cesium copper magnesium fluoride Cs3Cu5Mg3F24 [Cm]
functional: r²SCAN+U
remark: the magnetic order is undecided
net spin moment: 0.06 Bohr magnetons per atom

TiGe2N4 [R-3m]
functional: r2SCAN
volume per atom: 11.8 Å³/atom

titanium niobium chromium germanide Ti2NbCr3Ge3 [Amm2]
functional: r2SCAN
volume per atom: 15.2 Å³/atom

Ni4Si3 [Cmcm]
functional: r2SCAN
volume per atom: 11.9 Å³/atom

KFeO2 (potassium monoferrite) [I-42d]
functional: r²SCAN+U
maximum magnetic moment on an individual atom: 3.69 μ_B
magnetization: 0.00 T
energy gain of the FM state over the most stable alternative spin configuration: -304.9 meV per magnetic atom
measured: KFeO2 (Pbca): ordered moment = 3.91 μB (for Fe)

NaNiF3 [Pnma]
functional: r2SCAN
bulk modulus B: 84 GPa

gallium ruthenium niobium oxide GaRuNbO6 [Pnc2]
functional: r2SCAN
formation energy from the elements: -2.02 eV per atom

lanthanum nickel aluminum selenide La3NiAlSe7 [P6_3]
functional: r2SCAN
volume per atom: 25.8 Å³/atom